First-principles data

Q: What does GFN1-xTB (tight binding) give for CaF2-type NiSi2 (+2% biaxial strain in the (111) plane, other dimensions held)?
A: The elastic strain energy is 7.643 meV/atom and the average in-plane stress (tensile positive) is 3.764 GPa.

Q: What does DFT (PBEsol) give for VC (Fm-3m) (on the lattice of TaC)?
A: The B_0 is 110 GPa.

Task: estimate the PBE+D3(BJ) result for NbSTe (P3m1) (P3m1 order with 20% unlike pairs).
Answer: density 6.468 g/cc, mean NN distance 2.595 Å, lattice parameter along the a axis 3.448 Å and lattice constant c 25.19 Å

Task: estimate the DFT (PBE) result for GeSiO4 (C2).
Answer: heat of formation -2.08 eV per atom

Task: estimate the MACE-MPA-0 (machine-learned potential) result for TeSi3O8 (C2) (remark: without LO-TO splitting).
Answer: top zone-centre optical mode 1138 1/cm

Task: estimate the HSE06@PBE result for In4Ga3AlN8 (P-4) (+3% biaxial strain in the (001) plane).
Answer: calculated direct gap E_g,dir 1.522 eV

Q: What does MACE-MPA-0 (machine-learned potential) give for Sn2Mg3As2O2 (I4/mmm)?
A: The cell volume per atom is 18.2 Å³ per atom.

Task: estimate the DFT (PBEsol) result for rock-salt YS.
Answer: lattice parameter along the a axis 5.459 Å, density 4.939 g/cc and mean NN distance 2.730 Å
When YS (Fm-3m) is measured, a = 5.466 Å (NaCl type) and the density is 4.95 g/cm³ (cubic, theoretical density).

Task: estimate the DFT (PBE) result for double perovskite Cs2AgSbCl6.
Answer: cell volume per atom 31.9 Å³ per atom
In experiments on Cs2AgSbCl6 (Fm-3m), the volume is 30.32 Å³/atom (213 K, diffraction).

Task: estimate the DFT (PBEsol) result for HfMo2N3 (P-3m1).
Answer: cell volume per atom 10.4 Å³ per atom

Q: What does r2SCAN meta-GGA give for HfTi6N7 (I4/mmm) (-1% biaxial strain in the (001) plane)?
A: The mean density of states in a window of roughly ±0.4 eV centred on E_F is 0.402 states/eV per atom, the elastic strain energy is 4.328 meV/atom and the average in-plane stress (tensile positive) is -7.185 GPa.

Q: What does r2SCAN meta-GGA give for LiPdCd2 (Fm-3m) (at 5 GPa)?
A: The lattice parameter along the a axis is 6.370 Å, the density is 8.689 g/cc, the mean NN distance is 2.759 Å and the average of the 8 shortest interatomic distances from the Cd site is 2.759 Å.

Q: What does DFT-LDA give for Ge2SSe3 (P-3m1) (remark: doubtful: it includes the strain energy of another functional's geometry)?
A: The heat of formation is -0.19 eV per atom.

Task: estimate the SevenNet-l3i5 (machine-learned potential) result for CaBi2Pb (P4/mmm) (-0.5% uniaxial strain along [100]).
Answer: elastic strain energy 0.016 meV/atom and σ (uniaxial, tension positive) -0.034 GPa

Task: estimate the PBE+D3(BJ) result for Ge3Si3N8 (Pm).
Answer: hole effective mass (harmonic mean over directions) 1.196 m₀

Task: estimate the vdW-DF-cx result for In4PAs3 (Pmm2) (+2.4% biaxial strain in the (001) plane).
Answer: cell volume per atom 28.9 Å³ per atom

Q: What does MACE-MPA-0 (machine-learned potential) give for Co3Cu3Sn2 (R-3m)?
A: The cell volume per atom is 13.5 Å³ per atom.

Q: What does SevenNet-l3i5 (machine-learned potential) give for Cd2Sb2O7 (Fd-3m)?
A: The cell volume per atom is 12.9 Å³ per atom.

Task: estimate the DFT (PBE) result for MnP2FeO6 (R3) (-1.5% biaxial strain in the (0001) plane, other dimensions held).
Answer: mean NN distance 1.658 Å, shortest Mn nearest-neighbour distance 2.024 Å and maximum distance from Mn to its first-shell neighbors 2.024 Å

Q: What does r2SCAN meta-GGA give for LuScAl2O6 (R3)?
A: The heat of formation is -3.59 eV per atom.

Task: estimate the DFT (PBE) result for CoRu2Cu (P-6m2).
Answer: cell volume per atom 12.8 Å³ per atom

Q: What does DFT (PBE) give for Sc5In3N8 (Pmm2) (+2.4% uniaxial strain along [010], other dimensions held)?
A: The m_e* is 0.33 m₀.

Task: estimate the SevenNet-l3i5 (machine-learned potential) result for MgHf2O5 (Cmcm).
Answer: B_0 149 GPa

Task: estimate the DFT (PBE) result for GeSc2SeTe3 (Imm2) (-0.8% uniaxial strain along [010]).
Answer: cell volume per atom 28.0 Å³ per atom

Q: What does HSE06 hybrid DFT give for a 2D slab of Mo2S3Se (+2% biaxial strain in its plane)?
A: The calculated band gap is 1.72 eV.

Q: What does LAK give for Y2GaIn2As (Amm2) (at 1.5 GPa)?
A: The mean density of states in a window of roughly ±0.2 eV centred on E_F is 0.286 states/eV per atom.

Q: What does r2SCAN meta-GGA give for GaAlAs2 (P3m1) (+3.6% biaxial strain in the (0001) plane)?
A: The out-of-plane strain ε_⊥ for the (0001) orientation is -1.266 %.

Q: What does SevenNet-l3i5 (machine-learned potential) give for TiIr2NbO8 (Cmmm) (at 4 GPa)?
A: The cell volume per atom is 11.0 Å³ per atom.

Q: What does DFT (PBEsol) give for GaAlP2 (P-4m2)?
A: The heat of formation is -0.49 eV per atom.

Task: estimate the PET-OMat-S (machine-learned potential) result for Si5C4Ge (Imm2).
Answer: heat of formation 0.00 eV per atom

Task: estimate the DFT (PBE) result for SnSi3O8 (P3m1).
Answer: m_e* 0.75 m₀

Q: What does DFT (PBE) give for CsNaCd8Bi6 (Pmmm) (+0.75% biaxial strain in the (001) plane)?
A: The maximum distance from Cs to its first-shell neighbors is 4.945 Å and the out-of-plane strain ε_⊥ for the (001) orientation is -1.157 %.